DFT results

rhombohedral TiW<sub>2</sub>N<sub>3</sub> (R32) was studied in PET-MAD-S 1.6 (machine-learned potential), where its volume equals 10.0 A^3/atom.
Within r2SCAN, Cu4SiGeSe6 (Cm) is found to have a highest Γ-point phonon frequency of the simulation cell of 412.9 cm⁻¹ and an excess enthalpy over a mechanical mixture of Imm2 Cu<sub>2</sub>GeSe<sub>3</sub> and Imm2 Cu<sub>2</sub>SiSe<sub>3</sub> of -1.370 meV per atom.
Within r2SCANh, half-Heusler NbRhSn (+0.75% uniaxial strain along [111]) is found to have a calculated energy band gap of 1.35 eV.
Within PBEsol, ScInAl2N4 (R-3m) (-3.6% biaxial strain in the (0001) plane, other dimensions held) is found to have a calculated energy band gap of 1.21 eV.
Measurements on unstrained TiPdGe (P-62m) find a volume of 15.52 Å³/atom (293 K, diffraction). Within PBEsol, hexagonal TiPdGe (P-62m) (+1.2% biaxial strain in the (0001) plane) is found to have a volume of 15.3 A^3/atom.
orthorhombic Nb<sub>5</sub>Al<sub>3</sub> (Cmmm) was studied in rSCAN, where its calculated energy band gap equals 0.00 eV.
Within PBEsol, hexagonal Ti<sub>4</sub>GaGeN<sub>2</sub> (P-6m2) (remark: without LO-TO splitting) is found to have a highest-frequency Γ mode without LO–TO splitting of 611 cm⁻¹.
orthorhombic Ti<sub>3</sub>MoRu<sub>2</sub> (Cmmm) was studied in r2SCAN, where its density of states N(E) averaged over approximately E<sub>F</sub> ± 0.2 eV equals 0.744 states/eV per atom.
Within HSE06+BSE, BeZnS2 (I-42d) is found to have a real part of the complex refractive index at 589 nm with excitonic effects of 2.527.
Experiment gives ZrPd2In (Fm-3m) a band gap of 0 eV (Heusler, a metal, no gap). Within r2SCAN+D3(BJ)-ATM, cubic ZrPd<sub>2</sub>In (Fm-3m) is found to have a calculated energy band gap of 0.00 eV.
Experiment gives unstrained ZrN (cubic, Fm-3m) a density of 7.09 g/cm³ (298 K). Experiment gives unstrained ZrN (rock salt, Fm-3m) a = 4.61 Å. rock-salt zirconium(III) nitride (+3% uniaxial strain along [111]) was studied in r2SCAN, where its a equals 4.607 Å, its density equals 7.153 g/cc, its average nearest-neighbor distance equals 2.304 Å, its min. Zr–1NN distance equals 2.304 Å, its longest center-to-vertex distance in the Zr coordination polyhedron equals 2.304 Å and its average transverse strain equals -0.824 %.
Within r2SCAN+D3(BJ), trigonal ordered GaTe<sub>0.5</sub>S<sub>0.5</sub> (P-3m1) (+2.25% shear strain between [1-100] and [0001]) is found to have a wavenumber of the lowest-lying optical phonon at the Brillouin zone centre (negative if imaginary) of 18.92 cm⁻¹.
Within rVV10, monoclinic ordered Sn<sub>0.25</sub>Ge<sub>0.75</sub>Se<sub>0.25</sub>S<sub>0.5</sub>Te<sub>0.25</sub> (Pm) is found to have a highest Γ-point phonon frequency of the simulation cell of 274.9 cm⁻¹, an excess enthalpy over a mechanical mixture of Pm SnGe<sub>3</sub>Se<sub>3</sub>Te and Pm SnGe<sub>3</sub>S<sub>3</sub>Te of 4.855 meV per atom and a m<sub>h</sub>* (harmonic average over directions) of 0.713 m0.
MoNb2Ru3 (P4/mmm) was studied in r2SCAN, where its density equals 10.51 g/cc, its average nearest-neighbor distance equals 2.712 Å, its a equals 2.956 Å, its c equals 10.58 Å and its mean distance between the molybdenum site and the 8 closest atoms equals 2.690 Å.
orthorhombic V<sub>5</sub>Ge (Cmmm) was studied in LDA, where its formation enthalpy equals -0.20 eV atom⁻¹.
monoclinic ordered ZrSi<sub>0.75</sub>Ge<sub>1.25</sub> (Cm) was studied in HISS+SOC, where its volume equals 17.3 A^3/atom.